Calculated properties

Compound & Symmetry & System & Method & Calculated E$_g$ (direct) [eV] & observed \\
\hline
Pb$_4$SSe$_4$Sn & I4/m & (100) face, d$_{slab}$ = 9.5 Å & DFT-LDA & 0.867 & - \\
As$_4$Ga$_2$In$_3$P & Cm & (010) face, d$_{slab}$ = 6.2 Å & HSE06 hybrid DFT & 1.399 & - \\
AsIn$_2$Sb & Pmc2$_1$ & (110) face, d$_{slab}$ = 11.6 Å & HSE06 hybrid DFT & 1.102 & InAs0.50Sb0.50 (alloy, zinc blende, F-43m): band gap 0.11 eV (film, 5 K, magneto-infrared transmission) \\
BeHSbSr & P3m1 & (11$\bar{2}$0) face, d$_{slab}$ = 12.6 Å & HISS+SOC & 2.221 & - \\
CdF2 & P42/mnm & (110) surface, 7.2 Å film & r2SCAN meta-GGA & 3.358 & bulk CdF2 (Fm-3m): smallest direct gap 8.4 eV \\
Al$_2$CaTe$_4$ & - & (100) slab, ca. 12 Å thick, in the ordered crystal's own setting, outermost Te sites occupied by S & r2SCAN meta-GGA & 2.524 & - \\
B$_2$F$_2$O$_3$Sn & P31m & nanosheet, 1L & HSE06 hybrid DFT & 5.216 & - \\
NaSe (sodium diselenide) & P6$_3$/mmc & (11$\bar{2}$0) face, d$_{slab}$ = 4.7 Å & HSE06 hybrid DFT & 2.189 & - \\
CdFrI$_3$ & C2/m & - & HSE06 hybrid DFT & 3.846 & - \\
HfZrSnSe6 & R3 & sheet, 2 layers & HSE06+D3 & 1.333 & - \\
SrTeO$_4$ (strontium tellurate) & C2/c & (001) face, d$_{slab}$ = 6.2 Å & r2SCAN meta-GGA & 1.746 & - \\
H$_6$Mg$_2$Ru & Fm$\bar{3}$m & (111) face, d$_{slab}$ = 7.6 Å & vdW-DF-C09 & 3.097 & - \\